Relaxed structures from a DFT study of interstitial Cr in Sb2Se3 (Pnma)

They can include metastable forms and reference structures, such as a clean host or a free molecule. Learned potentials proposed many of the starting structures, and made any amorphous part.

A periodic cell (CrSb24Se36, charge -4, net moment 4 μB), relaxed in HSE06:
61
Lattice="0 0 -11.609 0 -11.9659 0 -12.0115 0 0" pbc="T T T"
Se -10.371 -8.889 -11.101
Se -10.368 -1.088 -11.133
Sb -4.221 -1.013 -11.094
Sb -4.17 -8.906 -11.024
Se -10.486 -4.961 -11.023
Sb -4.278 -4.869 -11.015
Sb -0.345 -10.367 -10.166
Se -6.611 -8.988 -10.193
Se -6.654 -0.907 -10.232
Sb -0.282 -7.43 -10.081
Se -6.678 -4.982 -10.099
Sb -11.697 -2.938 -10.02
Se -3.362 -10.952 -9.433
Se -3.569 -6.968 -9.257
Se -3.621 -2.896 -9.297
Se -9.42 -10.947 -8.05
Se -9.548 -2.974 -8.094
Se -9.565 -7.021 -8.023
Sb -5.793 -6.87 -7.544
Sb -6.013 -2.798 -7.443
Sb -6.936 -11.703 -7.302
Se -0.569 -9.035 -7.161
Se -0.644 -4.917 -7.241
Se -0.672 -0.957 -7.223
Cr -4.237 -10.854 -6.985
Se -4.538 -4.87 -6.464
Sb -10.236 -5.028 -6.414
Sb -10.259 -1.043 -6.372
Sb -10.169 -8.891 -6.26
Se -4.361 -1.246 -6.188
Se -4.43 -8.541 -6.144
Sb -1.821 -10.925 -5.478
Sb -1.657 -2.91 -5.361
Sb -1.683 -6.889 -5.347
Se -7.479 -6.939 -5.087
Se -7.506 -2.992 -5.074
Se -7.553 -11.026 -4.84
Se -11.287 -6.95 -4.326
Se -11.321 -2.927 -4.27
Se -11.023 -10.973 -3.835
Sb -6.195 -8.869 -3.68
Sb -6.309 -4.976 -3.703
Se -2.432 -8.933 -3.611
Se -2.421 -4.991 -3.515
Sb -6.202 -1.071 -3.532
Se -2.438 -0.956 -3.525
Sb -0.096 -9.063 -2.417
Se -8.428 -8.876 -2.248
Se -8.493 -4.951 -2.228
Se -8.449 -1.056 -2.188
Sb -0.146 -0.938 -2.219
Sb -0.282 -4.935 -1.839
Se -5.366 -10.942 -1.554
Se -5.346 -6.927 -1.517
Se -5.409 -3 -1.438
Se -1.496 -10.856 -0.875
Se -1.616 -6.912 -0.701
Se -1.522 -3.004 -0.628
Sb -7.682 -10.922 -0.399
Sb -7.668 -6.975 -0.382
Sb -7.886 -2.985 -0.362

A periodic cell (CrSb24Se36, charge -4, net moment 2 μB), relaxed in HSE06:
61
Lattice="0 0 -11.609 0 -11.9659 0 -12.0115 0 0" pbc="T T T"
Sb -4.353 -4.906 -11.336
Sb -4.166 -1.024 -11.304
Sb -4.295 -9.035 -11.019
Se -10.556 -0.931 -10.921
Se -10.558 -8.965 -10.847
Se -10.573 -5.134 -10.732
Se -6.635 -1.094 -10.272
Se -6.691 -4.989 -10.191
Se -6.693 -9.042 -10.032
Sb -11.891 -11.007 -9.578
Sb -11.827 -2.916 -9.562
Se -3.611 -2.998 -9.374
Se -3.582 -11.001 -9.287
Se -3.572 -7.067 -9.272
Sb -11.881 -7.037 -9.269
Se -9.653 -10.943 -8.151
Se -9.564 -3.009 -8.121
Se -9.589 -7.03 -8.045
Sb -5.772 -7.045 -7.907
Sb -5.799 -2.929 -7.892
Sb -5.816 -10.935 -7.847
Se -0.661 -4.968 -7.393
Se -0.691 -1.008 -7.397
Se -0.745 -9.013 -7.319
Se -4.574 -4.929 -6.574
Se -4.547 -1.043 -6.495
Se -4.671 -8.994 -6.439
Sb -10.323 -9.156 -6.251
Sb -10.356 -1.136 -6.267
Sb -10.356 -5.043 -6.239
Se -7.84 -10.717 -5.485
Sb -1.784 -10.838 -5.212
Sb -1.902 -6.934 -5.226
Se -7.687 -2.869 -5.238
Sb -1.839 -2.93 -5.21
Se -7.574 -6.867 -5.136
Se -11.443 -6.911 -4.475
Se -11.373 -11.015 -4.395
Se -11.381 -2.987 -4.444
Sb -6.574 -9.002 -4.083
Sb -5.415 -5.606 -4.092
Sb -6.201 -1.06 -4.138
Se -2.472 -8.903 -3.532
Se -2.456 -4.911 -3.53
Se -2.49 -0.963 -3.5
Cr -6.832 -3.443 -2.906
Se -8.621 -9.037 -2.267
Se -8.388 -1.209 -2.32
Se -8.744 -5.061 -2.217
Se -4.792 -3.036 -1.573
Sb -0.383 -0.953 -1.627
Se -5.325 -10.988 -1.453
Sb -11.861 -8.532 -1.524
Sb -11.737 -5.592 -1.456
Se -5.488 -7.014 -1.425
Se -1.633 -10.951 -0.597
Sb -7.927 -7.07 -0.585
Sb -7.678 -11.261 -0.495
Se -1.724 -7.043 -0.463
Se -1.52 -2.87 -0.396
Sb -8.027 -3.2 -0.336

A periodic cell (CrSb24Se36, charge +4, net moment 2 μB), relaxed in DD-RSH-CAM:
61
Lattice="0 0 -11.609 0 -11.9659 0 -12.0115 0 0" pbc="T T T"
Sb -4.326 -4.996 -11.234
Sb -4.396 -9.043 -11.09
Sb -4.427 -0.969 -11.1
Se -10.49 -4.995 -10.888
Se -10.337 -0.797 -10.863
Se -10.323 -9.202 -10.841
Se -6.751 -5.018 -10.245
Cr -8.511 -10.989 -10.115
Sb -0.041 -10.97 -10.031
Se -6.8 -9.025 -9.983
Se -6.814 -0.99 -9.964
Se -3.475 -10.991 -9.35
Se -3.599 -7.01 -9.427
Sb -11.584 -6.944 -9.432
Sb -11.582 -3.024 -9.445
Se -3.614 -2.998 -9.431
Se -9.398 -6.991 -7.969
Se -9.406 -2.957 -7.979
Se -9.434 -10.959 -7.792
Sb -5.593 -10.96 -7.701
Sb -5.654 -6.943 -7.698
Sb -5.666 -3.023 -7.685
Se -0.53 -4.972 -7.462
Se -0.584 -8.927 -7.224
Se -0.58 -0.987 -7.22
Se -4.44 -8.897 -6.389
Se -4.415 -4.979 -6.414
Se -4.445 -1.05 -6.395
Sb -10.192 -4.962 -6.311
Sb -10.288 -8.841 -6.063
Sb -10.273 -1.085 -6.071
Sb -1.667 -10.918 -5.466
Se -7.488 -11.029 -5.32
Sb -1.738 -6.941 -5.271
Sb -1.741 -2.912 -5.296
Se -7.527 -6.966 -5.169
Se -7.532 -3.104 -5.17
Se -11.375 -10.944 -4.291
Se -11.346 -6.912 -4.274
Se -11.364 -3.009 -4.27
Sb -6.329 -8.983 -3.948
Sb -6.337 -1.077 -3.945
Sb -6.336 -5.033 -3.75
Se -2.467 -8.938 -3.572
Se -2.488 -0.956 -3.582
Se -2.459 -4.949 -3.507
Se -8.62 -8.966 -2.484
Se -8.623 -1.065 -2.484
Se -8.561 -5.02 -2.252
Sb -0.31 -8.843 -2.076
Sb -0.316 -1.027 -2.109
Sb -0.367 -4.927 -1.827
Se -5.351 -10.994 -1.679
Se -5.443 -7.073 -1.519
Se -5.443 -2.952 -1.502
Sb -7.809 -11.002 -1.122
Se -1.518 -10.911 -0.717
Se -1.481 -6.966 -0.556
Se -1.478 -2.874 -0.565
Sb -7.789 -6.967 -0.457
Sb -7.801 -3.105 -0.456

A periodic cell (CrSb24Se36, charge +3, net moment 3 μB), relaxed in DD-RSH-CAM:
61
Lattice="0 0 -11.609 0 -11.9659 0 -12.0115 0 0" pbc="T T T"
Sb -4.339 -4.99 -11.263
Sb -4.388 -9.03 -11.093
Sb -4.415 -0.96 -11.1
Se -10.344 -9.202 -10.907
Se -10.467 -4.994 -10.907
Se -10.358 -0.795 -10.911
Cr -8.52 -10.991 -10.219
Se -6.745 -5.015 -10.227
Se -6.805 -9.028 -10.019
Se -6.814 -0.977 -9.999
Sb -11.778 -10.966 -9.55
Sb -11.544 -6.955 -9.453
Sb -11.541 -3.015 -9.46
Se -3.604 -7.019 -9.431
Se -3.619 -2.982 -9.439
Se -3.489 -10.983 -9.341
Se -9.397 -7.001 -7.966
Se -9.4 -2.948 -7.97
Se -9.614 -10.965 -7.948
Sb -5.618 -10.954 -7.728
Sb -5.667 -6.94 -7.722
Sb -5.675 -3.015 -7.714
Se -0.498 -4.98 -7.489
Se -0.599 -8.914 -7.226
Se -0.605 -1.011 -7.219
Se -4.417 -4.973 -6.453
Se -4.454 -8.901 -6.414
Se -4.457 -1.032 -6.423
Sb -10.198 -4.968 -6.267
Sb -10.289 -8.845 -6.067
Sb -10.287 -1.086 -6.078
Sb -1.684 -10.923 -5.42
Se -7.468 -11.031 -5.27
Sb -1.747 -6.935 -5.273
Sb -1.754 -2.945 -5.278
Se -7.52 -6.967 -5.182
Se -7.525 -3.102 -5.186
Se -11.384 -10.951 -4.286
Se -11.342 -6.912 -4.321
Se -11.353 -3.023 -4.325
Sb -6.296 -8.998 -3.968
Sb -6.296 -1.07 -3.969
Sb -6.347 -5.028 -3.762
Se -2.475 -8.916 -3.578
Se -2.492 -0.984 -3.582
Se -2.461 -4.956 -3.488
Se -8.601 -8.942 -2.504
Se -8.603 -1.092 -2.507
Se -8.556 -5.018 -2.256
Sb -0.367 -8.927 -1.973
Sb -0.375 -0.932 -1.988
Sb -0.361 -4.927 -1.816
Se -5.333 -10.995 -1.716
Se -5.434 -7.053 -1.494
Se -5.438 -2.966 -1.476
Sb -7.793 -11.005 -1.19
Se -1.554 -10.911 -0.647
Se -1.501 -2.887 -0.551
Se -1.496 -6.957 -0.542
Sb -7.803 -3.096 -0.45
Sb -7.785 -6.972 -0.447

A periodic cell (CrSb24Se36, charge +2, net moment 4 μB), relaxed in DD-RSH-CAM with forces of up to 0.13 eV/Å left:
61
Lattice="0 0 -11.609 0 -11.9659 0 -12.0115 0 0" pbc="T T T"
Sb -4.312 -4.91 -11.269
Sb -4.267 -8.898 -11.119
Sb -4.406 -0.913 -11.129
Se -10.412 -9.204 -10.889
Se -10.493 -5.025 -10.913
Se -10.539 -0.991 -10.929
Se -6.717 -4.978 -10.233
Cr -8.493 -10.912 -10.109
Se -6.626 -8.873 -10.047
Se -6.772 -0.981 -10.012
Sb -11.814 -11.035 -9.563
Sb -11.586 -7.008 -9.461
Sb -11.656 -3.041 -9.544
Se -3.482 -10.94 -9.367
Se -3.497 -6.917 -9.412
Se -3.589 -2.943 -9.436
Se -9.433 -7.033 -7.977
Se -9.503 -2.994 -8.003
Se -9.702 -11.018 -7.898
Sb -5.611 -10.912 -7.776
Sb -5.62 -6.911 -7.785
Sb -5.67 -2.986 -7.75
Se -0.583 -5.052 -7.378
Se -0.635 -8.952 -7.212
Se -0.647 -1.04 -7.202
Se -4.454 -8.883 -6.437
Se -4.418 -4.925 -6.446
Se -4.478 -0.987 -6.448
Sb -10.252 -5.004 -6.268
Sb -10.317 -8.901 -6.076
Sb -10.32 -1.145 -6.092
Sb -1.726 -10.961 -5.383
Se -7.488 -11.007 -5.286
Sb -1.76 -6.949 -5.315
Sb -1.783 -2.991 -5.278
Se -7.523 -6.955 -5.218
Se -7.544 -3.073 -5.214
Se -11.405 -10.985 -4.279
Se -11.38 -6.962 -4.3
Se -11.384 -3.061 -4.316
Sb -6.313 -8.976 -3.987
Sb -6.313 -1.047 -3.992
Sb -6.37 -5.006 -3.802
Se -2.503 -8.948 -3.573
Se -2.509 -1.017 -3.568
Se -2.494 -4.986 -3.493
Se -8.574 -8.926 -2.494
Se -8.589 -1.054 -2.491
Se -8.541 -5 -2.246
Sb -0.384 -8.956 -2.006
Sb -0.384 -0.97 -1.95
Sb -0.375 -4.963 -1.851
Se -5.315 -10.956 -1.709
Se -5.392 -6.997 -1.519
Se -5.432 -2.941 -1.493
Sb -7.771 -10.975 -1.135
Se -1.572 -10.937 -0.652
Se -1.505 -6.981 -0.565
Se -1.552 -2.947 -0.569
Sb -7.802 -3.048 -0.464
Sb -7.722 -6.966 -0.427

A periodic cell (CrSb24Se36, charge +1, net moment 5 μB), relaxed in DD-RSH-CAM with forces of up to 0.11 eV/Å left:
61
Lattice="0 0 -11.609 0 -11.9659 0 -12.0115 0 0" pbc="T T T"
Sb -4.273 -8.943 -11.122
Sb -4.268 -0.868 -11.118
Se -10.502 -9.029 -10.999
Se -10.498 -5.042 -10.954
Se -10.502 -1.049 -10.993
Sb -4.193 -4.911 -10.787
Se -6.639 -8.909 -10.078
Se -6.657 -4.931 -10.067
Se -6.639 -0.946 -10.082
Sb -11.662 -11.018 -9.67
Sb -11.672 -7.038 -9.627
Sb -11.668 -3.032 -9.611
Se -3.491 -10.9 -9.309
Se -3.467 -6.948 -9.225
Se -3.459 -2.901 -9.22
Se -9.54 -11 -8.069
Se -9.543 -7.026 -8.048
Se -9.537 -3.015 -8.041
Sb -5.674 -10.89 -7.768
Sb -5.698 -6.922 -7.73
Sb -5.694 -2.89 -7.727
Se -0.659 -9.013 -7.297
Se -0.65 -5.004 -7.322
Se -0.656 -0.994 -7.306
Se -4.515 -8.898 -6.403
Se -4.566 -4.899 -6.369
Se -4.514 -0.906 -6.402
Sb -10.289 -9.042 -6.26
Sb -10.31 -5.038 -6.261
Sb -10.296 -1.025 -6.258
Sb -1.712 -7.079 -5.469
Sb -1.72 -2.93 -5.443
Sb -1.763 -10.982 -5.344
Se -7.629 -10.946 -5.199
Se -7.621 -7.031 -5.198
Se -7.622 -2.915 -5.192
Se -11.384 -7.027 -4.369
Se -11.381 -2.989 -4.367
Se -11.399 -10.992 -4.328
Sb -6.504 -4.967 -3.962
Sb -6.443 -8.987 -3.807
Sb -6.448 -0.937 -3.81
Se -2.304 -4.998 -3.668
Se -2.515 -8.976 -3.59
Se -2.513 -1.014 -3.581
Se -8.57 -8.957 -2.198
Se -8.551 -4.938 -2.217
Se -8.568 -0.92 -2.193
Cr -4.273 -4.897 -2.071
Sb -0.379 -8.951 -2.009
Sb -0.376 -0.987 -2.003
Sb -0.261 -4.971 -1.944
Se -5.42 -7.126 -1.517
Se -5.434 -2.72 -1.502
Se -5.357 -10.914 -1.407
Se -1.547 -10.945 -0.654
Se -1.541 -6.929 -0.666
Se -1.538 -2.998 -0.665
Sb -7.751 -10.921 -0.374
Sb -7.77 -6.944 -0.449
Sb -7.78 -2.941 -0.44

A periodic cell (CrSb24Se36, net moment 4 μB), relaxed in DD-RSH-CAM:
61
Lattice="0 0 -11.609 0 -11.9659 0 -12.0115 0 0" pbc="T T T"
Sb -4.291 -8.941 -11.231
Sb -4.289 -4.967 -11.223
Sb -4.274 -0.954 -11.213
Se -10.485 -4.973 -10.983
Se -10.457 -8.988 -10.823
Se -10.376 -1.038 -10.826
Se -6.64 -8.968 -10.181
Se -6.65 -4.986 -10.189
Se -6.67 -1.041 -10.167
Sb -11.713 -11.005 -9.451
Sb -11.681 -6.897 -9.515
Sb -11.671 -3.086 -9.461
Se -3.566 -10.967 -9.4
Se -3.493 -6.973 -9.441
Se -3.471 -3.005 -9.409
Se -9.481 -10.973 -8.051
Se -9.49 -6.892 -8.087
Se -9.47 -2.988 -8.043
Sb -5.741 -10.971 -7.885
Sb -5.659 -6.909 -7.878
Sb -5.603 -2.969 -7.857
Se -0.597 -8.896 -7.443
Se -0.595 -4.891 -7.334
Se -0.59 -1.049 -7.321
Se -4.572 -8.953 -6.557
Se -4.467 -4.964 -6.483
Se -4.511 -0.949 -6.492
Sb -10.271 -8.907 -6.293
Sb -10.273 -4.964 -6.194
Sb -10.234 -1.037 -6.246
Sb -1.867 -10.874 -5.578
Sb -1.83 -6.927 -5.295
Se -7.552 -11.017 -5.22
Se -7.529 -7.033 -5.237
Se -7.529 -3.03 -5.218
Sb -1.672 -2.82 -5.234
Se -11.426 -10.875 -4.599
Se -11.402 -6.962 -4.44
Se -11.289 -2.974 -4.338
Sb -6.283 -9.017 -3.993
Sb -6.378 -5.02 -3.858
Sb -6.365 -1.038 -3.881
Se -2.644 -8.96 -3.764
Se -2.365 -0.664 -3.562
Se -2.444 -4.95 -3.542
Cr -0.898 -10.52 -2.54
Se -8.442 -9.029 -2.315
Se -8.539 -5.021 -2.314
Se -8.516 -1.003 -2.284
Sb -0.3 -5.03 -1.825
Sb -11.4 -8.313 -1.603
Se -5.374 -3.008 -1.586
Se -5.342 -10.993 -1.531
Se -5.381 -6.988 -1.547
Sb -0.019 -1.145 -1.36
Sb -7.779 -7.016 -0.553
Se -1.498 -6.996 -0.631
Se -1.58 -3.053 -0.6
Sb -7.705 -11.016 -0.486
Sb -7.72 -3.021 -0.504
Se -1.541 -11.328 -0.259

A periodic cell (CrSb24Se36, charge -1, net moment 3 μB), relaxed in DD-RSH-CAM:
61
Lattice="0 0 -11.609 0 -11.9659 0 -12.0115 0 0" pbc="T T T"
Sb -4.206 -9 -11.192
Sb -4.249 -4.951 -11.21
Sb -4.193 -0.881 -11.186
Se -10.532 -5 -10.981
Se -10.48 -9.034 -10.893
Se -10.478 -0.958 -10.862
Se -6.613 -4.961 -10.162
Se -6.636 -8.922 -10.129
Se -6.625 -0.997 -10.131
Sb -11.953 -10.971 -9.674
Sb -11.724 -6.922 -9.524
Sb -11.749 -3.076 -9.523
Se -3.437 -6.93 -9.392
Se -3.444 -2.976 -9.394
Se -3.635 -10.926 -9.306
Se -9.581 -10.963 -8.153
Se -9.499 -6.984 -8.145
Se -9.505 -3.005 -8.149
Sb -5.845 -10.912 -7.859
Sb -5.601 -6.892 -7.86
Sb -5.6 -2.959 -7.856
Se -0.67 -8.877 -7.366
Se -0.62 -4.983 -7.403
Se -0.648 -1.076 -7.395
Se -4.58 -8.94 -6.489
Se -4.575 -0.911 -6.483
Sb -10.278 -8.972 -6.385
Se -4.474 -4.922 -6.438
Sb -10.264 -1.034 -6.398
Sb -10.301 -4.983 -6.257
Sb -1.858 -10.962 -5.52
Sb -1.74 -2.904 -5.279
Se -7.598 -10.988 -5.175
Sb -1.743 -7.052 -5.239
Se -7.55 -7.007 -5.193
Se -7.555 -3.005 -5.197
Se -11.411 -10.972 -4.602
Se -11.305 -3.025 -4.494
Se -11.325 -6.938 -4.426
Sb -6.319 -8.989 -3.948
Sb -6.341 -1.021 -3.932
Sb -6.38 -5.004 -3.818
Se -2.448 -9.134 -3.61
Se -2.363 -0.834 -3.586
Se -2.458 -4.943 -3.535
Cr -0.739 -10.899 -2.439
Se -8.536 -4.965 -2.264
Se -8.442 -8.998 -2.246
Se -8.458 -0.945 -2.232
Sb -0.338 -4.916 -1.803
Sb -11.49 -8.421 -1.629
Sb -11.566 -1.417 -1.618
Se -5.298 -10.935 -1.456
Se -5.368 -6.95 -1.538
Se -5.362 -2.96 -1.54
Se -1.511 -6.973 -0.661
Se -1.544 -2.873 -0.634
Sb -7.736 -6.981 -0.496
Sb -7.717 -2.973 -0.483
Sb -7.666 -10.954 -0.387
Se -1.74 -10.884 -0.2

A periodic cell (CrSb24Se36, charge -2, net moment 4 μB), relaxed in DD-RSH-CAM:
61
Lattice="0 0 -11.609 0 -11.9659 0 -12.0115 0 0" pbc="T T T"
Se -10.248 -1.562 -11.517
Se -10.344 -8.825 -11.19
Sb -4.268 -4.948 -11.169
Sb -4.315 -8.884 -11.146
Se -10.444 -5.125 -11.083
Sb -4.227 -0.94 -11.086
Cr -10.133 -11.261 -10.372
Se -6.712 -8.897 -10.144
Se -6.612 -4.955 -10.071
Se -6.647 -0.984 -10.13
Sb -0.097 -2.581 -10.036
Sb -11.592 -7.028 -9.815
Sb -0.724 -11.718 -9.691
Se -3.738 -10.857 -9.292
Se -3.478 -6.948 -9.348
Se -3.476 -2.945 -9.339
Se -9.587 -2.96 -8.068
Se -9.496 -6.981 -8.047
Se -9.332 -10.993 -7.89
Sb -5.61 -6.877 -7.76
Sb -5.871 -10.862 -7.704
Sb -5.634 -2.92 -7.731
Se -0.612 -8.988 -7.195
Se -0.65 -5.013 -7.18
Se -0.57 -0.999 -7.076
Se -4.48 -0.861 -6.481
Se -4.496 -8.92 -6.444
Sb -10.231 -4.946 -6.355
Se -4.424 -4.901 -6.418
Sb -10.236 -8.988 -6.257
Sb -10.103 -1.064 -6.286
Sb -1.683 -10.946 -5.349
Sb -1.662 -6.981 -5.341
Sb -1.709 -3.101 -5.273
Se -7.47 -6.988 -5.13
Se -7.395 -2.957 -5.135
Se -7.438 -10.966 -5.031
Se -11.361 -10.937 -4.217
Se -11.351 -6.983 -4.212
Se -11.359 -3.021 -4.227
Sb -6.251 -8.935 -3.782
Sb -6.153 -1.014 -3.804
Sb -6.326 -4.996 -3.719
Se -2.511 -1.01 -3.575
Se -2.505 -8.976 -3.497
Se -2.443 -5.009 -3.477
Se -8.525 -4.933 -2.274
Se -8.329 -0.987 -2.277
Se -8.433 -8.942 -2.244
Sb -0.278 -0.979 -2.191
Sb -0.309 -8.925 -2.027
Sb -0.208 -5.037 -1.896
Se -5.283 -10.917 -1.467
Se -5.383 -6.903 -1.451
Se -5.206 -2.959 -1.516
Se -1.499 -11.017 -0.665
Se -1.549 -2.934 -0.699
Se -1.523 -6.962 -0.596
Sb -7.66 -10.929 -0.496
Sb -7.647 -2.951 -0.456
Sb -7.85 -6.931 -0.412

A periodic cell (CrSb24Se36, charge -3, net moment 3 μB), relaxed in DD-RSH-CAM:
61
Lattice="0 0 -11.609 0 -11.9659 0 -12.0115 0 0" pbc="T T T"
Sb -4.166 -1.01 -11.23
Sb -4.277 -8.981 -11.062
Sb -4.28 -4.932 -11.066
Se -10.554 -1.002 -11.025
Se -10.553 -8.941 -10.849
Se -10.569 -5.066 -10.809
Se -6.69 -9.059 -10.091
Se -6.692 -4.881 -10.073
Se -6.619 -0.948 -10.067
Sb -11.832 -11.037 -9.687
Sb -11.832 -2.913 -9.589
Se -3.529 -10.967 -9.298
Se -3.619 -6.97 -9.319
Sb -0.034 -6.989 -9.327
Se -3.572 -2.942 -9.299
Se -9.611 -10.981 -8.151
Se -9.73 -6.996 -8.132
Se -9.599 -2.974 -8.149
Sb -5.81 -11.032 -7.984
Sb -5.856 -2.854 -7.943
Sb -6.063 -6.954 -7.707
Se -0.707 -4.955 -7.452
Se -0.728 -9.007 -7.41
Se -0.685 -1.003 -7.391
Se -4.541 -4.981 -6.675
Se -4.53 -8.874 -6.645
Se -4.614 -0.967 -6.489
Sb -10.342 -9.001 -6.316
Sb -10.336 -4.989 -6.301
Sb -10.361 -1 -6.277
Se -7.777 -7.014 -5.637
Sb -1.899 -6.967 -5.358
Se -7.569 -10.951 -5.16
Sb -1.852 -10.947 -5.244
Se -7.613 -3.104 -5.215
Sb -1.849 -2.955 -5.25
Se -11.443 -6.959 -4.549
Se -11.416 -3.011 -4.458
Se -11.425 -10.978 -4.429
Sb -5.382 -9.516 -4.237
Sb -5.415 -4.514 -4.238
Sb -6.457 -1.069 -4.072
Se -2.484 -8.909 -3.592
Se -2.519 -5.017 -3.604
Cr -6.665 -7.003 -3.451
Se -2.558 -0.991 -3.525
Se -8.46 -8.791 -2.269
Se -8.542 -1.019 -2.302
Se -8.421 -5.084 -2.233
Sb -0.425 -0.971 -1.68
Sb -11.671 -8.427 -1.601
Se -5.335 -10.989 -1.466
Sb -11.716 -5.493 -1.53
Se -5.333 -2.938 -1.373
Se -5.449 -6.954 -1.235
Sb -7.743 -10.918 -0.602
Se -1.588 -10.942 -0.581
Se -1.661 -6.987 -0.641
Sb -7.767 -3.038 -0.53
Se -1.666 -2.878 -0.51
Sb -7.922 -6.967 -0.356

A periodic cell (CrSb24Se36, charge -4, net moment 4 μB), relaxed in DD-RSH-CAM:
61
Lattice="0 0 -11.609 0 -11.9659 0 -12.0115 0 0" pbc="T T T"
Se -10.368 -8.887 -11.102
Se -10.368 -1.086 -11.122
Sb -4.216 -1.022 -11.11
Sb -4.161 -8.9 -11.036
Se -10.491 -4.969 -11.02
Sb -4.263 -4.877 -11.024
Se -6.604 -8.99 -10.189
Se -6.655 -0.911 -10.233
Sb -0.339 -10.377 -10.148
Sb -0.278 -7.423 -10.057
Se -6.674 -4.982 -10.105
Sb -11.706 -2.941 -10.006
Se -3.34 -10.96 -9.453
Se -3.566 -6.961 -9.257
Se -3.618 -2.902 -9.301
Se -9.433 -10.945 -8.06
Se -9.548 -2.978 -8.099
Se -9.565 -7.023 -8.033
Sb -5.826 -6.856 -7.546
Sb -6.032 -2.808 -7.458
Sb -6.963 -11.707 -7.324
Se -0.571 -9.035 -7.157
Se -0.65 -4.917 -7.248
Se -0.676 -0.956 -7.222
Cr -4.246 -10.848 -6.961
Se -4.553 -4.864 -6.462
Sb -10.235 -5.029 -6.412
Sb -10.262 -1.048 -6.364
Sb -10.161 -8.887 -6.252
Se -4.423 -8.503 -6.153
Se -4.366 -1.27 -6.199
Sb -1.799 -10.924 -5.446
Sb -1.681 -6.9 -5.353
Sb -1.669 -2.908 -5.366
Se -7.488 -6.944 -5.093
Se -7.52 -2.993 -5.076
Se -7.552 -11.025 -4.849
Se -11.277 -6.947 -4.324
Se -11.319 -2.931 -4.282
Se -11.013 -10.967 -3.827
Sb -6.181 -8.873 -3.681
Sb -6.307 -4.974 -3.708
Se -2.43 -8.939 -3.6
Se -2.425 -4.991 -3.516
Sb -6.197 -1.072 -3.534
Se -2.435 -0.95 -3.52
Sb -0.082 -9.051 -2.392
Se -8.425 -8.877 -2.252
Se -8.501 -4.956 -2.228
Se -8.454 -1.05 -2.19
Sb -0.132 -0.933 -2.208
Sb -0.275 -4.933 -1.844
Se -5.363 -10.942 -1.556
Se -5.343 -6.931 -1.519
Se -5.409 -3.001 -1.446
Se -1.485 -10.853 -0.869
Se -1.61 -6.917 -0.702
Se -1.524 -2.996 -0.627
Sb -7.691 -10.919 -0.399
Sb -7.675 -6.978 -0.378
Sb -7.896 -2.982 -0.357

A periodic cell (CrSb24Se36, charge -4, net moment 2 μB), relaxed in DD-RSH-CAM:
61
Lattice="0 0 -11.609 0 -11.9659 0 -12.0115 0 0" pbc="T T T"
Sb -4.377 -4.935 -11.292
Sb -4.137 -1.034 -11.328
Sb -4.282 -9.015 -11.093
Se -10.57 -0.942 -10.893
Se -10.533 -8.972 -10.814
Se -10.581 -5.102 -10.708
Se -6.634 -1.046 -10.26
Se -6.676 -5.01 -10.061
Se -6.678 -9.041 -10.042
Sb -11.893 -10.982 -9.561
Sb -11.89 -2.923 -9.548
Se -3.582 -2.958 -9.384
Se -3.585 -11.001 -9.316
Se -3.571 -7.112 -9.289
Sb -11.901 -7.035 -9.242
Se -9.647 -10.955 -8.11
Se -9.619 -3.018 -8.115
Se -9.596 -7.031 -8.017
Sb -5.818 -7.041 -7.973
Sb -5.825 -10.916 -7.921
Sb -5.796 -2.948 -7.904
Se -0.681 -4.982 -7.375
Se -0.724 -1.008 -7.379
Se -0.726 -9 -7.281
Se -4.527 -4.947 -6.646
Se -4.7 -9.001 -6.452
Se -4.488 -1.03 -6.517
Sb -10.376 -1.148 -6.268
Sb -10.291 -9.172 -6.194
Sb -10.362 -5.077 -6.216
Se -7.83 -10.81 -5.36
Se -7.661 -2.783 -5.389
Sb -1.801 -10.835 -5.185
Se -7.605 -6.86 -5.183
Sb -1.929 -6.95 -5.208
Sb -1.858 -2.901 -5.185
Se -11.377 -11.003 -4.366
Se -11.461 -6.92 -4.435
Se -11.404 -3.001 -4.408
Sb -6.045 -1.028 -4.305
Sb -5.317 -5.665 -4.186
Sb -6.532 -8.956 -4.129
Se -2.483 -8.912 -3.5
Se -2.508 -4.911 -3.519
Se -2.5 -0.944 -3.46
Cr -6.804 -3.471 -3.108
Se -8.624 -8.984 -2.291
Se -8.386 -1.326 -2.274
Se -8.771 -5.011 -2.155
Sb -0.331 -0.932 -1.613
Se -5.326 -10.992 -1.527
Sb -11.823 -8.524 -1.499
Se -4.914 -3.076 -1.505
Se -5.491 -6.986 -1.41
Sb -11.701 -5.577 -1.448
Sb -7.666 -11.305 -0.55
Se -1.604 -10.937 -0.556
Sb -7.956 -7.078 -0.593
Se -1.704 -7.051 -0.433
Se -1.519 -2.856 -0.438
Sb -8.116 -3.134 -0.253
